GaZnZr4C2 [P-6m2] | r²SCAN | lattice parameter a: 3.323 Å | lattice parameter c: 14.26 Å | calculated density: 6.382 g/cm³ | ⟨d_NN⟩: 2.473 Å | shortest interatomic distance d_min: 2.299 Å
Hf4O [Pm-3m], zirconium dopant on a hafnium site (Zr_Hf) (14-fold site), site fraction 1/32 | r²SCAN | lattice parameter a: 4.494 Å | average of the 2 shortest interatomic distances from the doping site: 2.265 Å | volume change per atom: 0.127 %
Ge5Si3 [Pm] | r²SCAN | lattice parameter a: 6.487 Å | unit-cell parameter b: 3.930 Å | lattice parameter c: 6.795 Å
CuHf5Sb3 [P6_3/mcm] | r²SCAN | lattice parameter a: 8.532 Å | lattice parameter c: 5.725 Å [expt.: a = 8.476, c = 5.724 Å (Hf5Sn3Cu type)]
antiperovskite CuCo3N, boron dopant on a nitrogen site (B_N), site fraction 1/8 | r²SCAN | lattice parameter a: 3.735 Å | average of the 6 shortest interatomic distances from the doping site: 1.885 Å | volume change per atom: 0.801 %
Zr3Ta2Ge3 [P63/mcm], Nb substituting for Zr, 1 in 12 | r²SCAN | lattice parameter a: 7.920 Å | lattice parameter c: 5.427 Å | average of the 15 shortest interatomic distances from the doping site: 3.155 Å | volume change per atom: -0.779 %
InYb3C [Pm-3m], nitrogen dopant on a carbon site (N_C), site fraction 1/7 | r²SCAN | lattice parameter a: 4.877 Å | average of the 6 shortest interatomic distances from the doping site: 2.414 Å | volume change per atom: -0.776 %
chalcopyrite MgSiAs2 [I-42d], tin dopant on a magnesium site (Sn_Mg), site fraction 1/10 | r²SCAN | lattice parameter a: 5.985 Å | lattice parameter c: 10.59 Å | average of the 4 shortest interatomic distances from the doping site: 2.834 Å | volume change per atom: 1.395 %
CuPdPtFe [I-4m2], lead dopant on a palladium site (Pb_Pd), site fraction 1/8 | r²SCAN | lattice parameter a: 3.943 Å | lattice parameter c: 7.134 Å | average of the 12 shortest interatomic distances from the doping site: 2.774 Å | volume change per atom: 2.061 %
B-V2O5 | PBEsol | lattice parameter a: 11.85 Å | unit-cell parameter b: 4.639 Å | lattice parameter c: 5.305 Å | ∠(a, c) of the conventional cell: 103.7 deg [expt.: a = 11.972, b = 4.702, c = 5.325 Å (powder, X-ray diffraction, on the paper's own axes)]
W3TaS5Se3 [P1] | r2SCAN+D3(BJ) | lattice parameter a: 3.258 Å | unit-cell parameter b: 5.644 Å | lattice parameter c: 12.96 Å
CuSiO3 [Pmma] | r2SCAN+D3(BJ) (remark: not the ground state) | lattice parameter a: 8.610 Å | unit-cell parameter b: 2.832 Å | lattice parameter c: 4.598 Å [expt.: a = 8.774, b = 2.833, c = 4.636 Å (orthorhombic, CuGeO3 type, powder, standard setting, X-ray diffraction, on the paper's own axes)]
D022 InPd3, platinum dopant on an indium site (Pt_In), site fraction 1/8 | r²SCAN | lattice parameter a: 4.058 Å | lattice parameter c: 7.694 Å | average of the 12 shortest interatomic distances from the doping site: 2.797 Å | volume change per atom: -0.857 %
Al4CoIr2 [R-3m] | r²SCAN | lattice parameter a: 4.161 Å | lattice parameter c: 19.98 Å | calculated density: 9.168 g/cm³ | ⟨d_NN⟩: 2.503 Å | shortest interatomic distance d_min: 2.480 Å
Ag3PSe4 [Pmn2_1] | r²SCAN | lattice parameter a: 7.962 Å | unit-cell parameter b: 7.341 Å | lattice parameter c: 6.674 Å
VWO4 [P-42_1m] | r²SCAN | lattice parameter a: 4.712 Å | lattice parameter c: 5.590 Å | calculated density: 7.994 g/cm³ | ⟨d_NN⟩: 1.917 Å | shortest interatomic distance d_min: 1.875 Å